Computed values

Formula  Symmetry  Functional  Result  measured
Ni<sub>2</sub>C  P-3m1  DFT (r2SCAN)  ΔH<sub>f</sub> 0.0 eV/atom  -
ScCuS<sub>2</sub>  P6<sub>3</sub>/mmc  DFT (r2SCAN)  calculated energy band gap 1.4 eV  ScCuS2 (P3m1): band gap = 2.05 eV (powder, diffuse reflection spectroscopy)
NiCo3S4  R3m  r2SCAN+rVV10  density 5.14 g/cm3; E<sub>compound</sub> − E<sub>competing</sub> phases 92 meV atom⁻¹; E<sub>coh</sub> 4.43 eV/atom; N(E<sub>F</sub>) 0.38 per eV per atom  -
TiNiSi-type CoMnSi  -  DFT (r2SCAN)  density 6.55 g/cm3; E<sub>compound</sub> − E<sub>competing</sub> phases -11 meV atom⁻¹; E<sub>coh</sub> 4.67 eV/atom; N(E<sub>F</sub>) 0.21 per eV per atom  -
Ru<sub>2</sub>SrO<sub>4</sub>  I4<sub>1</sub>/amd  DFT (r2SCAN)  V/N 12 Å³/atom  -
In<sub>2</sub>Mg<sub>5</sub>Ba<sub>4</sub>P<sub>8</sub>  Fddd  HSEsol  ΔH<sub>f</sub> -0.9 eV/atom  -
γ-MoC  -  DFT (r2SCAN)  shear modulus 254.1 GPa; elastic modulus (E) 618 GPa  -
ordered LaBeGe<sub>0.5</sub>Si<sub>0.5</sub>  P6<sub>3</sub>mc  PBEsol, at 300 K with vibrations  mean atomic volume at T = 300 K from the PBEsol functional with lattice vibrations 20.17 Å³/atom  -